We ran WC on arsenic incorporated on the sulfur sublattice in a sheet of GaS (under +1.2% of biaxial strain in its plane, 25% As) (remark: doubtful: the moment doesn't fit the electron count, so bands are partly filled on this k-mesh) and found that its net magnetic moment of the simulation cell (spin only) is 0.638 Bohr magnetons and its highest spin moment of any atom is 0.107 Bohr magnetons.

When InS (Pnnm) is measured, the density is 5.18 g/cm³. When rhombohedral InS [R3m, rhombohedral] is calculated with PBE+D3(BJ), the a-axis lattice constant is 3.886 angstrom, the cell length c is 24.06 angstrom, the volumetric mass density is 4.650 g/cm³, the mean distance to the closest neighbouring atom is 2.534 angstrom and the S–neighbour distance averaged over the 3 closest atoms is 2.534 angstrom.

When S substituting for N (next to 1 Ge and 2 Si) in GeSiN2O [Cm] (8.33% S) is calculated with PBEsol, the a-axis lattice constant is 5.784 angstrom, the unit-cell parameter b is 9.210 angstrom, the cell length c is 5.038 angstrom, the ⟨d_NN⟩ (dopant site, 3-fold coordination) is 2.229 angstrom and the relative change in volume per atom is 3.748 %.

We ran PBEsol on tetragonal Pt2CeSi2 [P4/nmm, tetragonal] (remark: doubtful) and found that its electronic DOS in a window of about ±0.2 eV centered on the Fermi energy is 0.984 states/eV per atom.

We ran r2SCAN on the (1 1 0) orthorhombic SnTiS4 surface [Imma, orthorhombic] (10.2 Å film) and found that its EA is 5.4 eV.

When cubic Ti2SrBaO6 [Fm-3m, cubic] is calculated with r2SCAN, the cell volume per atom is 12 Å³/atom.

When antimony incorporated on the tungsten sublattice (site 2 of 4) in monoclinic W4S5Se3 [Cm, monoclinic] (25% Sb) is calculated with r2SCAN+D3(BJ), the a-axis lattice constant is 25.81 angstrom, the unit-cell parameter b is 3.282 angstrom, the cell length c is 5.866 angstrom, the ⟨d_NN⟩ (dopant site, 6-fold coordination) is 2.648 angstrom and the relative change in volume per atom is 6.803 %.

Experimentally, Ta2O5 (Amm2) has a band gap of 4.0 eV (powder, diffuse reflectance). We ran PBE0@PBE on orthorhombic Ta2O5 [Pmmn, orthorhombic] and found that its calculated minimum direct band gap is 5.355 eV.